Computed values

At the HSE06@PBE level, a 2D sheet of ordered Hf0.75Zr0.25Se2 [No. 164] (2 layers) shows a calculated electronic band gap of 1.15 eV.
According to r2SCAN, the (11-20) surface of HfWN2 [P-6m2] (4.4 Å film) has a surface formation energy of 2.80 J/m².
At the GLLB-SC level, ordered SbOBr0.5I0.5 [No. 99] shows a reciprocal of the direction-averaged inverse hole effective mass of 0.784 mₑ.
According to LDA, a neutral vacant O site (next to 2 Re) in Re3MoO12 [No. 229] (32-atom cell) has a mean radial shift ⟨Δr⟩ of the defect's first neighbours (negative if inward) of 0.066 Å and a maximum displacement of a host atom from its unrelaxed position of 0.110 Å.
At the r2SCAN level, P incorporated on the As sublattice in ZrCuSiAs [No. 129] (1 in 8) shows an a-axis lattice constant of 3.643 Å, a c-axis length of 9.683 Å, an average distance from the dopant site to its 8 nearest neighbors of 2.576 Å and a volumetric strain based on volume per atom of -0.740 %.
According to RPBE, Sn3Ge4C3 [No. 8] has a DOS near EF (about ±0.4 eV) of 0.185 states/eV per atom.
At the r2SCAN level, a chalcopyrite CuGaSe2(1 1 0) slab (9.9 Å film) (remark: doubtful: it includes the strain energy of another functional's geometry) shows a surface formation energy of 0.43 J/m².
At the SCAN level, an ordered Sc0.75Al0.25N(11-20) slab [No. 166] (6.3 Å film) shows an ionization energy of 3.86 eV.
According to LDA, the (11-20) surface of GeSi3 [R3m] (11.6 Å film, hydrogen-capped) has an EA of 3.84 eV.
According to PBE, a EuSrO2(1 1 0) slab [No. 123] (5.1 Å film) has an E_vac − EF of 2.13 eV.
Measurements on ZnWO4 (P2/c) find a = 4.689 Å (single crystal, 293 K, single-crystal X-ray diffraction, on the paper's own axes) and a density of 7.8 g/cm³ (experimental density). According to r2SCAN, ZnWO4 [P2/c] has an a-axis lattice constant of 4.680 Å, a b of 5.730 Å, a c-axis length of 4.935 Å, a density of 7.859 g/cc, a mean NN distance of 1.878 Å and a β (conventional cell) of 90.59 deg.
According to PBEsol, a (110) thin film of Li (about 10 Å thick, with Na for the outermost Li) has an E_vac − EF of 3.11 eV.